crystal & space group & case & theory & remark & result & experimental value \\
\hline
C1 Mo1 Ti1(11$\bar{2}$0) slab & P3m1 & 7.5 Å slab & DFT-PBE & - & density of states within about 0.2 eV of the Fermi energy 0.755 states/eV per atom & - \\
Td-tungsten ditelluride & - & isolated sheet, 2L & PBE+D3(BJ) & - & density of states within about 0.2 eV of the Fermi energy 0.191 states/eV per atom & - \\
CsSeO4 & I41/amd & (001) surface, 7.3 Å film & DFT-r2SCAN & - & density of states within about 0.2 eV of the Fermi energy 1.365 states/eV per atom & - \\
S1 Sn1 Te1 & P3m1 & - & DFT-r2SCAN & - & density of states within about 0.2 eV of the Fermi energy 0.226 states/eV per atom & - \\
ordered W$_{0.5}$Mo$_{0.5}$Si$_2$(100) slab & Cmmm & 9.1 Å slab & DFT-r2SCAN & - & density of states within about 0.2 eV of the Fermi energy 0.402 states/eV per atom & - \\
WGeSi & Cmcm & - & DFT-PBEsol & - & density of states within about 0.2 eV of the Fermi energy 0.163 states/eV per atom & - \\
Ge2 P2 Te1 & P$\bar{3}$m1 & isolated sheet, 2L & DFT (LDA) & - & density of states within about 0.2 eV of the Fermi energy 0.398 states/eV per atom & - \\
Ir1 O4 Ti1(010) slab & Cmmm & 12.9 Å slab & DFT-PBE & - & density of states within about 0.2 eV of the Fermi energy 0.472 states/eV per atom & - \\
MnP-type platinum silicide & - & - & DFT-PBEsol & - & density of states within about 0.2 eV of the Fermi energy 0.222 states/eV per atom & - \\
titanium disilicide & - & (001)-oriented film, thickness ≈ 7 Å, Sn substituted for the outermost Si & WC & - & density of states within about 0.2 eV of the Fermi energy 0.583 states/eV per atom & - \\
Ag1 Al2 Cu1(11$\bar{2}$0) slab & P$\bar{6}$m2 & 7.1 Å slab & DFT-PBE & doubtful & density of states within about 0.2 eV of the Fermi energy 0.318 states/eV per atom & - \\
ordered Zr$_{0.2}$Ti$_{0.8}$N(001) slab & Immm & 22.7 Å slab & revPBE & - & density of states within about 0.2 eV of the Fermi energy 0.440 states/eV per atom & - \\
Lu1 S2 Se2 Ta1 & Pm & isolated sheet, 2L & DFT (LDA) & - & density of states within about 0.2 eV of the Fermi energy 0.130 states/eV per atom & - \\
marcasite chromium diantimonide(001) slab & - & 6.3 Å slab & DFT-PBEsol & - & density of states within about 0.2 eV of the Fermi energy 0.585 states/eV per atom; spin polarization around the Fermi energy 0.55 %; largest on-site spin moment 3.413 Bohr magnetons & - \\
Al3 Cu1 Pt1(11$\bar{2}$0) slab & P3m1 & 4.2 Å slab & DFT-PBE & - & density of states within about 0.2 eV of the Fermi energy 0.383 states/eV per atom & - \\
ordered W$_{0.5}$Mo$_{0.5}$Ge$_{0.5}$Si$_{1.5}$ & Amm2 & - & DFT-PBEsol & - & density of states within about 0.2 eV of the Fermi energy 0.103 states/eV per atom & - \\
Al2 Cu1 Mn1 & P4/mmm & - & optB88-vdW & - & density of states within about 0.2 eV of the Fermi energy 0.403 states/eV per atom; ⟨v$_F$⟩ 4.531 10⁵ m/s; spin polarization around the Fermi energy -3.86 %; largest on-site spin moment 2.150 Bohr magnetons & - \\
Cu3 Ni2 & - & (001)-oriented film, parent-cubic {110} orientation, thickness of about 12 Å, with replacement of the outermost copper by rhodium & vdW-DF-C09 & - & density of states within about 0.2 eV of the Fermi energy 1.255 states/eV per atom; spin polarization around the Fermi energy -22.23 %; largest on-site spin moment 0.514 Bohr magnetons & - \\
iron monoaluminide & Pm$\bar{3}$m & - & DFT-PBEsol & - & density of states within about 0.2 eV of the Fermi energy 1.098 states/eV per atom; ⟨v$_F$⟩ 3.092 10⁵ m/s; spin polarization around the Fermi energy -76.53 %; largest on-site spin moment 0.778 Bohr magnetons & ordered moment = 0 μB (for Fe) \\
Au2Al & - & (110) film, about 9 Å thick, with Be for the outermost Al & DFT-PBEsol & doubtful & density of states within about 0.2 eV of the Fermi energy 0.304 states/eV per atom & - \\
Co1 Ir1(11$\bar{2}$0) slab & R$\bar{3}$m & 6.7 Å slab & DFT-PBE & not the ground state & density of states within about 0.2 eV of the Fermi energy 1.479 states/eV per atom; spin polarization around the Fermi energy -15.54 %; largest on-site spin moment 1.808 Bohr magnetons & - \\
B19′ NiTi(010) slab & - & 7.9 Å slab & DFT-PBEsol & - & density of states within about 0.2 eV of the Fermi energy 1.111 states/eV per atom & - \\
hexagonal cerium(III) oxide & - & - & revPBE & - & density of states within about 0.2 eV of the Fermi energy 1.885 states/eV per atom; spin polarization around the Fermi energy 96.81 %; largest on-site spin moment 0.825 Bohr magnetons & - \\
ordered Zr$_{0.5}$Ti$_{0.5}$Ge$_{0.5}$Si$_{1.5}$ & C2 & - & DFT-PBEsol & - & density of states within about 0.2 eV of the Fermi energy 0.353 states/eV per atom & - \\